Computed values

We ran r2SCAN on Li2Ni3As [R-3m] and found that its volume is 12.6 Å³ per atom.
When Cd2Al2S4Se [P-3m1] is calculated with r2SCAN+D3(BJ), the volume is 21.6 Å³ per atom.
We ran MACE-MPA-0 (machine-learned potential) on Hf6CrSn2 [P-62m] and found that its volume is 20.9 Å³ per atom.
When tetragonal MoB is calculated with HSE06, the volume is 10.1 Å³ per atom. Measurements on it find a volume of 10.23 Å³/atom (diffraction).
When Co3Ge2 [P4/mmm] is calculated with r2SCAN, the volume is 11.9 Å³ per atom.
When cubic BaTiO3 [Pm-3m] is calculated with HSE06, the volume is 12.6 Å³ per atom. Measurements on it find a volume of 13.14 Å³/atom (298 K, diffraction).
When C4H6Se2 [P21/c] is calculated with r2SCAN+D3(BJ), the volume is 12.7 Å³ per atom.
When TiV6Mn2 [C2/m] is calculated with r2SCAN+rVV10, the volume is 12.7 Å³ per atom.
When VClBr3 [Pmn21] is calculated with r2SCAN+D3(BJ), the volume is 32.1 Å³ per atom.
We ran PBEsol on ordered CoGa0.75Al0.25 [R-3m] (at 6 GPa) and found that its volume is 11.1 Å³ per atom.
We ran PBEsol on Mn2Ga3 [P-3m1] (-1.2% biaxial strain in the (0001) plane) and found that its volume is 14.0 Å³ per atom.
When DySnO [P4/nmm] is calculated with r2SCAN (remark: not the ground state), the volume is 20.6 Å³ per atom.
We ran PBEsol+D3 on BaAl4 [I4/mmm] (+0.75% biaxial strain in the (001) plane) and found that its volume is 22.8 Å³ per atom.
We ran PET-MAD-S 1.6 (machine-learned potential) on TiMoCN [R3m] (at 6 GPa) and found that its volume is 9.8 Å³ per atom.
We ran MACE-MPA-0 (machine-learned potential) on Hf3Fe4In [R-3m] and found that its volume is 15.4 Å³ per atom.
We ran r2SCAN on cubic antiperovskite Ca3GeO and found that its volume is 20.8 Å³ per atom. Measurements on it find a volume of 21.14 Å³/atom (diffraction).
When CdSnAs2 [Ama2] (-1.5% biaxial strain in the (001) plane) is calculated with PET-MAD-S 1.6 (machine-learned potential), the volume is 28.2 Å³ per atom.
We ran LDA on CFN [Imm2] (at 1 GPa) and found that its volume is 13.2 Å³ per atom.
We ran rev-vdW-DF2 on In7GaTe3Se5 [P3m1] (at 3 GPa) and found that its volume is 28.9 Å³ per atom.
When Rh2RuAl4 [R3m] (-1% biaxial strain in the (0001) plane) is calculated with r2SCAN+rVV10, the volume is 14.1 Å³ per atom.
When AcLaTl2Te3Se [Cm] (Cm order with 50% unlike pairs) is calculated with PET-OMat-S (machine-learned potential), the volume is 38.7 Å³ per atom.
When In3PAsSb [Pm] is calculated with LDA, the volume is 28.7 Å³ per atom.
When FeMn3Ni3 [R3m] (+0.8% uniaxial strain along [0001]) is calculated with MEAM (force field), the volume is 11.8 Å³ per atom.
We ran r2SCAN on In4NSb3 [I-42m] and found that its volume is 28.9 Å³ per atom.
We ran HISS on VCr7 [I4/mmm] (at 4 GPa) and found that its volume is 11.0 Å³ per atom.
We ran r2SCAN on ordered Si0.5Ge0.5 [Cm] and found that its volume is 23.0 Å³ per atom.
We ran PET-OMAD-S (machine-learned potential) on SnGe2C4Si [Ama2] and found that its volume is 12.4 Å³ per atom.
We ran rev-vdW-DF2 on In2TeS [Ima2] (+1.2% biaxial strain in the (001) plane) and found that its volume is 30.2 Å³ per atom.
We ran PBEsol on Mg6MnAs2 [P-62m] (P-62m order with 50% unlike pairs) and found that its volume is 19.7 Å³ per atom.
We ran r2SCAN+rVV10 on MoTe2 [P63mc] and found that its volume is 25.4 Å³ per atom. Experiment gives MoTe2 (P63/mmc) a volume of 24.96 Å³/atom (diffraction).
We ran PBEsol on CdMgSTe [I-4m2] (at 4 GPa) and found that its volume is 21.4 Å³ per atom.
We ran PET-MAD-S 1.6+D3(BJ) (machine-learned potential) on ZrMo2O8 [C2/m] (+0.8% uniaxial strain along [001]) and found that its volume is 14.7 Å³ per atom. Experimentally, unstrained ZrMo2O8 (C2/c) has a volume of 13.00 Å³/atom (diffraction).